Simulation summary

| crystal | space group | case | method | remark | result |
|---|---|---|---|---|---|
| (001) Ti4CO5 surface | #12 | - | r2SCAN meta-GGA | - | surface energy γ 0.86 J m⁻² |
| (10-1) Li3GdBr6 surface | #5 | - | the study of adsorption in HSE06 (starting from r²SCAN+rVV10's structures) | - | CO adsorption energy (HSE06) -0.264 eV |
| (51-1) IrIn surface | #12 | - | r2SCAN meta-GGA | - | surface energy γ 1.36 J m⁻² |
| WGa26As27 | #216 | - | r2SCAN meta-GGA | the magnetic order is undecided | maximum atomic magnetic moment μ_max 0.55 μ_B; saturation magnetic polarisation J_s 0.01 T; energy gain of the FM state over the most stable alternative spin configuration -1 meV per magnetic atom |
| CsMo3Se3 | P63/m | - | r2SCAN meta-GGA | - | ΔE_f -0.87 eV atom⁻¹ |
| Ca7CoZr12O32 | #8 | - | r2SCAN meta-GGA | the magnetic order is undecided | net spin moment 0.06 Bohr magnetons per atom |
| MgCdSe2 | Pna21 | - | a hybrid's calculation of manganese's light (HSE06 ΔSCF on r²SCAN+U's structure, scaled to measurement) | - | emission energy E_em of Mn²⁺ 2.188 eV |
| (102) LaZn4Ga3 surface | #123 | - | RPBE | relaxed again to a volume 9% larger than its try's | DFT-RPBE adsorption energy E_ads of N 0.01 eV |
| Nb2OsB2 | P4/mnc | - | r2SCAN meta-GGA | - | volume 11.9 Å³/atom |
| (001) Th2ScGa2 surface | #127 | - | r2SCAN meta-GGA | - | surface energy γ 1.52 J m⁻² |
| CuGeAsTe | #160 | He_i | r²SCAN+rVV10 | - | He–host binding energy for a single guest atom -0.67 eV; V(host + one He atom) − V(host) 4.8 Å³; He-induced change in net cell magnetic moment (one atom added) 0.00 μ_B |
| Y2O2(O2) | #12 | - | HSE06 hybrid DFT | - | theoretical E_g 5.66 eV |
| Zn3O(SO4)2 | #15 | - | r²SCAN+rVV10 | - | net spin moment 0.00 Bohr magnetons per atom |
| Li2TiN2 | #164 | - | r2SCAN meta-GGA | - | incompressibility 136 GPa |
| KWN2 | I-42d | (112) surface | r²SCAN+rVV10 | perhaps lowered by a distortion | surface energy γ 0.66 J m⁻² |
| chalcopyrite ZnGeSb2 | I-42d | (110) surface | RPBE | on (110), nearest to Ge and Zn | DFT-RPBE N2 dissociation barrier starting from the gas-phase molecule 3.99 eV; final-state energy E_FS for N2 dissociation (adjacent fragments, RPBE) 2.80 eV; RPBE transition-state energy for N2 dissociation 3.987 eV |